DFT-PBE run on PbSnSTe in C2/m, under uniaxial strain of -0.5% in the [010] direction finished: atomic volume = 29.8 Å3/atom
DFT-PBEsol run on lithium tungsten oxide in Fd-3m, under biaxial strain of +1.2% in the (001) plane (remark: without LO-TO splitting) finished: ω_max(Γ) = 923 1/cm
PET-OMAD-S (machine-learned potential) run on rock-salt zirconium mononitride in Fm-3m, under uniaxial strain of +0.75% in the [001] direction finished: atomic volume = 11.8 Å3/atom [measured: unstrained ZrN (Fm-3m): volume 11.99 Å³/atom (diffraction)]
optB88-vdW run on HfSnS2Se2 in Pm finished: theoretical band gap = 0.00 eV
GFN1-xTB (tight binding) run on Al2PAs in R3m, under biaxial strain of -1% in the (0001) plane finished: atomic volume = 21.1 Å3/atom
DFT (LDA) run on SrSc2TiO6 in R3 (remark: doubtful) finished: CBM effective mass = 4.31 m0
DFT-PBE run on Rb4MnBi2 in C2221 finished: magnetic moment = 0.00 Bohr magnetons per atom
DFT-r2SCAN run on Zr2Nb3N5 in R-3m finished: atomic volume = 11.2 Å3/atom
PET-MAD-S 1.6 (machine-learned potential) run on PbHfMoO6 in F-43m, on the lattice of BaHfMoO6 (remark: without LO-TO splitting) finished: ω_max(Γ) = 884 1/cm
MACE-MPA-0 (machine-learned potential) run on Sc5InN6 in Cmmm, -3% biaxial strain in the (001) plane, other dimensions held finished: strain energy Es = 34.85 meV per atom, mean in-plane stress σ∥ (positive = tensile) = -17.59 GPa
DFT-r2SCAN run on Li2La2Cr3O10 in Immm finished: maximum local spin moment = 2.060 μB
RPBE run on Cd5S2Se2Te in R3m finished: formation energy per atom = -0.59 eV atom⁻¹
PET-OMat-S (machine-learned potential) run on LiIn3 in Pm-3m finished: formation energy per atom = -0.15 eV atom⁻¹
SevenNet-0+D3(BJ) (machine-learned potential) run on In6AlPAs6 in Cm, +2% biaxial strain in the (010) plane finished: atomic volume = 27.6 Å3/atom
DFT-PBE run on CaBaSn2O6 in P4/mmm, keeping the CaPbSn2O6 lattice finished: CBM effective mass = 0.19 m0
PBE+U run on EuSr2WO6 in P21/c finished: cell parameter a = 5.898 Å, b lattice parameter = 6.128 Å, c-axis lattice parameter = 10.31 Å, conventional unit cell angle β = 124.8 degrees
MACE-MPA-0 (machine-learned potential) run on YbMn2SbBi in P3m1, +1.6% uniaxial strain along [0001] finished: atomic volume = 26.4 Å3/atom
DFT-PBEsol run on Hf2ZrTiO8 in Amm2 finished: formation energy per atom = -3.44 eV atom⁻¹
DFT-PBEsol run on NiCuAl in P3m1, under biaxial strain of +3.6% in the (10-10) plane finished: density of states at the Fermi level = 0.527 states/eV per atom, average band velocity magnitude at EF = 5.012 10⁵ m/s, strain energy Es = 21.73 meV per atom, mean in-plane stress σ∥ (positive = tensile) = 7.511 GPa
WC run on orthorhombic calcium chloride in Pnnm finished: lowest optical-branch frequency at the BZ center (negative for an imaginary mode) = 38.69 1/cm
r2SCAN+rVV10 run on TiSnS2Se2 in P2/m, under biaxial strain of -3% in the (100) plane finished: density of states within about 0.2 eV of the Fermi energy = 0.160 states/eV per atom
DFT-r2SCAN run on barium iron tantalate in P4/mmm (remark: not the ground state) finished: magnetic moment = 0.47 Bohr magnetons per atom
SevenNet-0 (machine-learned potential) run on Ir2Pt2GeSi3 in Pm finished: formation energy per atom = -0.66 eV atom⁻¹
SevenNet-0 (machine-learned potential) run on Na2TaNbO6 in R3 finished: G_Hill = 51.33 GPa, Hill-averaged Young's modulus = 133.4 GPa, single-crystal elastic constant C11 = 199.1 GPa, single-crystal elastic constant C12 = 70.33 GPa, single-crystal elastic constant C13 = 69.13 GPa, single-crystal elastic constant C33 = 184.4 GPa
DFT-r2SCAN run on TaVSi2 in R-3m finished: density of states within about 0.2 eV of the Fermi energy = 0.692 states/eV per atom, average band velocity magnitude at EF = 3.921 10⁵ m/s
DFT-r2SCAN run on Ge3Si3N8 in C2 finished: density = 4.727 g cm⁻³, average nearest-neighbor distance = 1.760 Å, cell parameter a = 9.356 Å, b lattice parameter = 6.633 Å, c-axis lattice parameter = 6.572 Å, conventional unit cell angle β = 134.5 degrees
PET-OMat-S+D3(BJ) (machine-learned potential) run on Hf2SSe3 in P-3m1, P-3m1 ordering, 25% unlike pairs finished: compression modulus = 39 GPa
DFT-PBEsol run on ferroelectric orthorhombic hafnia, under uniaxial strain of -2% in the [100] direction finished: longest Hf bond length in the first coordination shell = 2.210 Å, average strain perpendicular to the loading direction = 0.548 %
DFT-PBE run on Ru4N3 in I4/mmm finished: density of states within about 0.2 eV of the Fermi energy = 1.085 states/eV per atom
DFT-PBE run on W2ReS6O3 in Cmmm finished: formation energy per atom = -0.69 eV atom⁻¹
optB88-vdW run on tetragonal PbTiO3 in P4mm finished: atomic volume = 13.7 Å3/atom [measured: volume 12.63 Å³/atom (diffraction)]
DFT-PBE run on SnSi7 in R3 finished: cell parameter a = 9.735 Å, c-axis lattice parameter = 5.823 Å, density = 3.287 g cm⁻³, average nearest-neighbor distance = 2.388 Å